{"formula": "hexagonal Zr4C2SbS", "sg": "P-6m2, no. 187", "xc": "SevenNet-0 (machine-learned potential)", "second-order elastic constant C44 [GPa]": 61.35, "polycrystalline Poisson's ratio ν (Hill average)": 0.315, "v_L (polycrystal) [km s⁻¹]": 5.518, "transverse wave speed c_T in a polycrystalline solid [km s⁻¹]": 2.866, "elastic-constant Debye temperature T_D [K]": 371.3}
{"formula": "rhombohedral Pb6CdSTe6", "sg": "R3m, no. 160", "xc": "MACE-MPA-0 (machine-learned potential)", "average volume per atom [A^3/atom]": 33.2}
{"formula": "Ti3Mo2Si3C8", "sg": "P3m1", "xc": "BEEF-vdW", "E_f [eV atom⁻¹]": 0.05}
{"formula": "NiAs-type TiSe", "sg": "P63/mmc", "case": "-1% biaxial strain in the (11-20) plane", "xc": "DFT (r2SCAN)", "average volume per atom [A^3/atom]": 17.0, "measured": "unstrained TiSe (P63/mmc): volume = 17.06 Å³/atom (diffraction)"}
{"formula": "La2Al2S", "sg": "C2/m", "xc": "DFT-PBEsol", "D(E) averaged from about 0.4 eV below to about 0.4 eV above E_F [states/eV per atom]": 0.411, "highest phonon frequency at q = 0 for the cell used in the calculation [cm^-1]": 417.4}
{"formula": "L12 Ni3Al", "case": "+1.2% biaxial strain parallel to (110)", "xc": "r2SCAN+rVV10", "magnetization M [μB/atom]": 0.22, "measured": "unstrained Ni3Al (Pm-3m): saturation moment per atom = 0.0563 μB (magnetization measurement)"}
{"formula": "monoclinic MgSbSeSI", "sg": "C2/m, no. 12", "xc": "DFT (r2SCAN)", "m_e* [m_e]": 0.38}
{"formula": "orthorhombic Ti2CoPtNi2Zn2", "sg": "C222, no. 21", "xc": "optPBE-vdW", "average volume per atom [A^3/atom]": 13.3}
{"formula": "orthorhombic ordered YHf1.5Ti0.5Ir2", "sg": "C222, no. 21", "xc": "DFT (r2SCAN)", "average distance from Hf to its 4 nearest neighbors [Å]": 2.651}
{"formula": "Na2SrSbF", "sg": "P4/mmm", "xc": "PET-MAD-S 1.6 (machine-learned potential)", "remark": "without LO-TO splitting", "highest-frequency Γ mode without LO–TO splitting [cm^-1]": 251}
{"formula": "monoclinic ordered MgTe0.5S0.5", "sg": "Cm, no. 8", "xc": "PET-OMat-S (machine-learned potential)", "excess enthalpy over a mechanical mixture of F-43m MgTe and F-43m MgS [meV/atom]": 31.37}
{"formula": "tetragonal Ca3In2O6", "sg": "I4/mmm, no. 139", "xc": "MACE-MPA-0 (machine-learned potential)", "remark": "without LO-TO splitting", "highest-frequency Γ mode without LO–TO splitting [cm^-1]": 638}